Within PBEsol, ordered CuSn$_{0.5}$Ge$_{0.5}$O$_{3}$ (space group R3, #146) (at a pressure of 4 GPa) is found to have a volume of 10.3 Å³/atom.
HfSi$_{5}$N$_{8}$ (space group I$\bar{4}$, #82) was studied in GFN1-xTB (tight binding) (remark: without LO-TO splitting), where its top optical phonon equals 855 cm-1.
In the lab, KBrF4 (I4/mcm) shows a highest zone-centre phonon of 530 cm⁻¹ (Raman spectroscopy). Within PBEsol, potassium tetrafluoridobromate(III) (KBrF$_{4}$) (space group I4/mcm, #140) (remark: without LO-TO splitting) is found to have a top optical phonon of 511 cm-1.
Within PBE+D3(BJ), ordered GaTe$_{0.25}$Se$_{0.5}$S$_{0.25}$ (space group P3m1, #156) ((0001) in-plane biaxial strain of -3%) is found to have an energy relative to the unstrained cell of 16.54 meV/atom and a mean in-plane stress, positive in tension of -3.608 GPa.
Within PBE, A15 Mo3Pt (space group Pm-3n) (+2% biaxial strain in the (111) plane) is found to have an energy relative to the unstrained cell of 8.296 meV/atom and a mean in-plane stress, positive in tension of 4.415 GPa.
Pb2HfTiO6 (space group P4mm) (started as P4mm) was studied in HSE06, where its calculated smallest direct gap equals 4.075 eV.
Within PBEsol, GeTiO$_{4}$ (space group P$\bar{3}$m1, #164) (P$\bar{3}$m1 ordering, 62% unlike pairs) is found to have an energy relative to the P-6m2 order of 12.66 meV/atom.
Experiment gives unstrained TiO2 (P42/mnm) a volume of 10.38 Å³/atom (diffraction). titanium(IV) oxide (TiO$_{2}$) (space group P3$_{1}$21, #152) ((0001) in-plane biaxial strain of -2%) was studied in PET-OMAD-S+D3(BJ) (machine-learned potential), where its volume equals 16.1 Å³/atom.
Within PBE, In$_{3}$PAs$_{2}$ (space group P3m1, #156) is found to have a volume of 28.5 Å³/atom.
Within vdW-DF-C09, CdO (space group P3221) (on the lattice of HgO) (remark: doubtful) is found to have a density of states within about 0.4 eV of the Fermi level of 0.060 states/eV per atom.
Within PBE, Mn3Cr3O8 (space group R-3m) (remark: not the ground state) is found to have an energy of formation of -1.74 eV/atom.
Within PBE+D3(BJ), TaW$_{2}$MoSe$_{8}$ (space group Pmm2, #25) ((010) in-plane biaxial strain of +1%) is found to have a calculated band gap of 0.00 eV.
antiperovskite Ca$_{3}$SnO ((001) in-plane biaxial strain of +0.75%) was studied in HSE06, where its calculated smallest direct gap equals 0.372 eV.
zirconium orthogermanate (ZrGeO$_{4}$) (space group Pmn2$_{1}$, #31) ((100) in-plane biaxial strain of +1.5%) was studied in LDA, where its mean electron mass equals 0.39 m_e.
Within SevenNet-0 (machine-learned potential), TaZrTe4 (space group P2/m) (remark: doubtful: it includes the strain energy of another functional's geometry) is found to have an energy of formation of -0.61 eV/atom.
As measured, unstrained ZnTe (P63mc) has a volume of 27.59 Å³/atom (diffraction). wurtzite zinc telluride (space group P6$_{3}$mc, #186) ((0001) in-plane biaxial strain of +0.5%) was studied in MACE-MPA-0+D3(BJ) (machine-learned potential), where its volume equals 28.9 Å³/atom.
Pt$_{2}$PdNiGe$_{4}$ (space group Pm, #6) (at a pressure of 6 GPa) was studied in PBE, where its lattice constant a equals 5.625 Å, its lattice constant b equals 3.609 Å, its lattice constant c equals 6.068 Å, its density equals 11.40 g/cm³, its mean distance to the nearest neighbour equals 2.445 Å and its shortest distance from Ge to its first shell of neighbours equals 2.416 Å.
Experiment gives LaGaO3 (orthorhombic perovskite, Pnma) a band gap of 4.4 eV. Within PBEsol, lanthanum gallium oxide (LaGaO$_{3}$) (space group C2/m, #12) is found to have a calculated smallest direct gap of 2.904 eV.
HfZrMoN$_{3}$ (space group P3m1, #156) was studied in LDA, where its calculated band gap equals 0.00 eV.
Mo$_{3}$Ru$_{5}$ (space group Pmm2, #25) (biaxially strained by +3% in the (001) plane, cell otherwise fixed) was studied in r²SCAN, where its density of states within about 0.2 eV of the Fermi level equals 1.037 states/eV per atom, its energy relative to the unstrained cell equals 50.76 meV/atom and its mean in-plane stress, positive in tension equals 18.00 GPa.
Bi$_{2}$CuSn (space group C2/m, #12) (at a pressure of 0.5 GPa) was studied in PBEsol (remark: doubtful), where its lattice constant a equals 5.600 Å.
MnCoPb (space group F$\bar{4}$3m, #216) was studied in PBEsol, where its density equals 9.820 g/cm³, its mean distance to the nearest neighbour equals 2.603 Å, its lattice constant a equals 6.011 Å and its mean distance from the Pb site to its 8 nearest neighbours equals 2.603 Å.
Within PET-OMAD-S (machine-learned potential), ordered Cd$_{0.25}$Zn$_{0.75}$O (space group P3m1, #156) is found to have a bulk modulus of 129 GPa.
Within WC, cadmium monoantimonide (CdSb) (space group P4/mmm, #123) (remark: doubtful) is found to have a mean Fermi velocity of 10.06 10⁵ m/s.